{"formula": "L10 AlTi", "case": "+1.5% uniaxial strain parallel to [110]", "xc": "MACE-MPA-0 (machine-learned potential)", "cell volume per atom [Å³/atom]": 16.2}
{"formula": "orthorhombic GeLiNO", "sg": "Pmmn, #59", "xc": "PBEsol", "cell volume per atom [Å³/atom]": 8.7}
{"formula": "triclinic C8H6N2O2S4", "sg": "P-1, #2", "case": "under 4 GPa pressure", "xc": "PET-OMat-S+D3(BJ) (machine-learned potential)", "cell volume per atom [Å³/atom]": 10.1, "experiment": "C8H6N2O2S4 (P-1) at ambient pressure: volume 12.81 Å³/atom (298 K, diffraction)"}
{"formula": "trigonal Al4CN3Ti8", "sg": "P-3m1, #164", "case": "-2% uniaxial strain parallel to [1-100]", "xc": "r2SCAN", "cell volume per atom [Å³/atom]": 13.1}
{"formula": "tetragonal AlBaGa2Zn", "sg": "I-4m2, #119", "xc": "r2SCAN", "cell volume per atom [Å³/atom]": 22.1}
{"formula": "V3Co", "sg": "Pm-3n", "case": "-2% biaxial strain in the (110) plane", "xc": "MEAM (force field)", "cell volume per atom [Å³/atom]": 12.6}
{"formula": "Ta5W4Al", "sg": "P4/mmm", "xc": "rMS-RPBEl", "cell volume per atom [Å³/atom]": 16.7}
{"formula": "CaH2", "sg": "P4/nmm", "xc": "HSE06", "cell volume per atom [Å³/atom]": 12.2, "experiment": "CaH2 (Pnma): volume 12.25 Å³/atom (150 K, diffraction)"}
{"formula": "Si5S6", "sg": "C2/m", "case": "+1.6% uniaxial strain along [100]", "xc": "PBEsol", "cell volume per atom [Å³/atom]": 17.1}
{"formula": "hexagonal LiTaTe2", "sg": "P63/mmc, #194", "xc": "SevenNet-0 (machine-learned potential)", "cell volume per atom [Å³/atom]": 23.2}
{"formula": "cubic BaPdZn3", "sg": "Pm-3m, #221", "xc": "LDA+SOC", "cell volume per atom [Å³/atom]": 22.0}
{"formula": "monoclinic C8H18N2O4", "sg": "C2/m, #12", "case": "under 3 GPa pressure", "xc": "HSE06+D3(BJ)", "cell volume per atom [Å³/atom]": 7.1, "experiment": "C8H18N2O4 (C2/m) at ambient pressure: volume 8.38 Å³/atom (298 K, diffraction)"}
{"formula": "rhombohedral AlPtSr2", "sg": "R3m, #160", "case": "biaxial ε∥ = -1.2%, (0001) plane", "xc": "PBEsol", "cell volume per atom [Å³/atom]": 32.5}
{"formula": "orthorhombic HfMoTa4", "sg": "Amm2, #38", "xc": "PBEsol", "cell volume per atom [Å³/atom]": 17.8}
{"formula": "TeI4", "sg": "I41/amd", "xc": "r2SCAN+D3(BJ)", "cell volume per atom [Å³/atom]": 42.7}
{"formula": "tetragonal Mn3Pt5", "sg": "P4/mmm, #123", "xc": "PET-OMat-S (machine-learned potential)", "remark": "not the ground state", "cell volume per atom [Å³/atom]": 15.0}
{"formula": "orthorhombic K2O4PTl", "sg": "Imm2, #44", "case": "biaxial ε∥ = -1.5%, (001) plane", "xc": "PBEsol", "cell volume per atom [Å³/atom]": 16.8}
{"formula": "orthorhombic CaCu2HfS4", "sg": "I222, #23", "case": "under 3 GPa pressure", "xc": "PBEsol", "cell volume per atom [Å³/atom]": 18.5}
{"formula": "tetragonal Ge2IrNi2Ti", "sg": "P4mm, #99", "xc": "r2SCAN", "cell volume per atom [Å³/atom]": 13.5}
{"formula": "orthorhombic ScSe5", "sg": "Cmcm, #63", "xc": "rev-vdW-DF2", "cell volume per atom [Å³/atom]": 25.7}
{"formula": "Hf5ZrC4N2", "sg": "C2/m", "xc": "BEEF-vdW", "cell volume per atom [Å³/atom]": 12.4}
{"formula": "triclinic ordered ZnSi0.75Ge0.25O3", "sg": "P-1, #2", "case": "under 5 GPa pressure", "xc": "HSE06", "cell volume per atom [Å³/atom]": 8.4}
{"formula": "monoclinic Ba4CoGa8Ni3", "sg": "Cm, #8", "xc": "PBEsol", "cell volume per atom [Å³/atom]": 21.1}
{"formula": "rhombohedral Ge3Te4", "sg": "R-3m, #166", "xc": "rev-vdW-DF2", "cell volume per atom [Å³/atom]": 27.7}
{"formula": "A15 Nb3Si", "sg": "Pm-3n", "case": "-0.75% biaxial strain in the (001) plane", "xc": "PET-OMat-S (machine-learned potential)", "cell volume per atom [Å³/atom]": 16.8, "experiment": "unstrained Nb3Si (Pm-3m): volume 18.79 Å³/atom (diffraction)"}
{"formula": "triclinic C6H10N4O", "sg": "P-1, #2", "xc": "HSE06+D3", "cell volume per atom [Å³/atom]": 10.0, "experiment": "volume 10.34 Å³/atom (123 K, diffraction)"}
{"formula": "orthorhombic Ba2Bi2Zn", "sg": "Ibam, #72", "xc": "MACE-MPA-0 (machine-learned potential)", "cell volume per atom [Å³/atom]": 38.6, "experiment": "volume 36.96 Å³/atom (200 K, diffraction)"}
{"formula": "cubic IrMoTaV", "sg": "F-43m, #216", "xc": "PBEsol", "cell volume per atom [Å³/atom]": 14.9}
{"formula": "Au6CuAl2", "sg": "C2/m", "xc": "r2SCAN", "cell volume per atom [Å³/atom]": 16.4}
{"formula": "monoclinic HfO8Sn3", "sg": "C2/m, #12", "xc": "PBEsol", "cell volume per atom [Å³/atom]": 12.3}
{"formula": "rhombohedral AlCoSr2", "sg": "R3m, #160", "xc": "HSE06", "cell volume per atom [Å³/atom]": 31.6}
{"formula": "rhombohedral CN4NbZr4", "sg": "R3m, #160", "case": "biaxial ε∥ = +1.2%, (0001) plane", "xc": "PET-MAD-S 1.6 (machine-learned potential)", "cell volume per atom [Å³/atom]": 12.2}